Simulation summary

Formula; Space group; System; Theory; Remark; Result; lab value
trigonal CsAg2ScP2O8; No. 164; -; HSE06; -; calculated Eg^dir 4.192 eV; -
orthorhombic InGa2As3 (indium gallium arsenide); No. 36; -; HSE06; -; calculated Eg^dir 0.905 eV; -
hexagonal LuHAt2; No. 194; under 4 GPa; HSE06+D3; -; calculated Eg^dir 3.389 eV; -
monoclinic Mo2S2SeTe; No. 8; -; HSEsol; -; calculated Eg^dir 1.796 eV; -
tetragonal Na2MgPbSe4 (sodium magnesium lead selenide); No. 82; under 1 GPa; HSE06; -; calculated Eg^dir 2.001 eV; -
tetragonal SrTiO3; -; applied [110]–[001] shear of +2.4%; r2SCAN+rVV10; -; calculated Eg^dir 2.303 eV; unstrained SrTiO3 (perovskite, I4/mcm): band gap 3.26 eV (single crystal, 3 K, optical absorption)
monoclinic AuCu3O2 (gold copper oxide); No. 3; -; r2SCAN+rVV10; -; calculated Eg^dir 0.611 eV; -
2H-GaS; -; -; rSCAN; -; calculated Eg^dir 2.259 eV; smallest direct gap 3.1 eV (hexagonal layered)
hexagonal BaHSCl; No. 186; -; DD-r2SCANH; -; calculated Eg^dir 6.352 eV; -
cubic Fr2KYI6 (francium potassium yttrium iodide); No. 225; -; HISS; -; calculated Eg^dir 4.769 eV; -
monoclinic Hg2Te2Se3S; No. 8; +1.5% biaxial strain in (001), no Poisson relaxation; CAM-B3LYP+SOC; -; calculated Eg^dir 3.619 eV; -
InGa3P3As; R3m; -; LDA; -; calculated Eg^dir 0.409 eV; -
hexagonal KZnP (potassium zinc phosphide); No. 194; cell parameters taken from RbZnP; r2SCAN; -; calculated Eg^dir 0.906 eV; -
hexagonal LiI (lithium iodide); No. 194; -; HSEsol+SOC; -; calculated Eg^dir 4.564 eV; LiI (Fm-3m): band gap 5.9 eV
monoclinic Ba2CaAl2As4 (barium calcium aluminum arsenide); No. 12; -; LDA; doubtful: the gap is so narrow that the bands may be crossed or inverted; calculated Eg^dir 0.114 eV; -
tetragonal Cu2ZnHfS4 (copper zinc hafnium sulfide); No. 121; under biaxial strain of +0.8% in the (001) plane; HSE06; -; calculated Eg^dir 2.386 eV; -
hexagonal RbAgS (rubidium silver sulfide); No. 194; -; GW (G0W0 from HSE06); -; calculated Eg^dir 1.587 eV; -
In2Al2PSb3; P-4m2; -; HSE06; -; "calculated Eg^dir 1.081 eV; direction-averaged hole mass mh (harmonic mean) 0.164 m_e; G_VRH 30.64 GPa; E_VRH 77.64 GPa; second-order elastic constant C11 102.3 GPa; second-order elastic constant C12 22.79 GPa"; -
orthorhombic InAl3P3Sb; No. 25; +3% biaxial strain in (001), no Poisson relaxation; r2SCAN+rVV10; -; calculated Eg^dir 1.217 eV; -
tetragonal Mg2CdZnSe4 (magnesium cadmium zinc selenide); No. 115; -; DD-RSH-CAM+SOC; -; calculated Eg^dir 3.122 eV; -
rhombohedral Al2O3 (aluminum oxide); No. 160; -; HSE06; -; calculated Eg^dir 6.040 eV; Al2O3 (hR10, R-3c): band gap 8.7 eV (ceramic, >99% purity)
trigonal NaLiHfF6 (sodium lithium hafnium fluoride); No. 149; -; QSGW; -; calculated Eg^dir 13.58 eV; -
4H-SiC; P63mc; +3% shear strain between [0001] and [1-100]; RS-DDH; -; calculated Eg^dir 4.420 eV; unstrained SiC (3C, F-43m): smallest direct gap 6.0 eV (298 K)
monoclinic PbBr3 (lead bromide); No. 12; applied [100]–[010] shear of +3.38%; HSE06; -; calculated Eg^dir 2.891 eV; -